Computed values

Task: estimate the PET-MAD-S 1.6 (machine-learned potential) result for Pb6S3Se2Te (C2/m).
Answer: formation energy -0.7 eV/atom

Task: estimate the LDA result for HfSi2C3 (Imm2) (remark: doubtful: it includes the strain energy of another functional's geometry).
Answer: formation energy -0.1 eV/atom

Q: What does PBEsol give for Na2Ga2S2TeSe (Pm)?
A: The formation energy is -0.7 eV/atom.

Task: estimate the PET-OMat-S (machine-learned potential) result for Mn4Zn3GaGe4 (Amm2).
Answer: formation energy -0.1 eV/atom

When SiS2 (Ibam) is measured, the formation enthalpy is -250 kJ/mol (298 K, thermochemical tables).
Task: estimate the PBEsol result for SiS2 (Fdd2).
Answer: formation energy -0.7 eV/atom

Task: estimate the PBEsol result for MgCdGa4O8 (F-43m).
Answer: formation energy -2.0 eV/atom

Q: What does r2SCAN+rVV10 give for Be2SnSiP4 (I-4)?
A: The formation energy is -0.4 eV/atom.

Q: What does OFR2 give for CaPb2WO6 (C2/m)?
A: The formation energy is -2.1 eV/atom.

Q: What does vdW-DF2 give for Sr3PbO4 (Amm2)?
A: The formation energy is -2.7 eV/atom.

Task: estimate the LDA result for Pd3Sn2S2 (R-3m).
Answer: formation energy -0.6 eV/atom

Task: estimate the SevenNet-0 (machine-learned potential) result for AgRu7 (P4/mmm).
Answer: formation energy 0.2 eV/atom

Q: What does WC give for TiNiCo5 (P4/mmm) (remark: doubtful: it includes the strain energy of another functional's geometry)?
A: The formation energy is 0.2 eV/atom.

Task: estimate the PET-OMAD-S+D3(BJ) (machine-learned potential) result for MgBeZn4Se2Te4 (Cm).
Answer: formation energy -0.5 eV/atom

Task: estimate the PET-OMat-S (machine-learned potential) result for WRuPtNi (I-4m2).
Answer: formation energy -0.2 eV/atom

Q: What does PBEsol+D3(BJ) give for GaBP2 (P3m1) (remark: doubtful: it includes the strain energy of another functional's geometry)?
A: The formation energy is -0.1 eV/atom.

Task: estimate the MACE-MPA-0 (machine-learned potential) result for Ga4N2AsSb (P3m1).
Answer: formation energy -0.1 eV/atom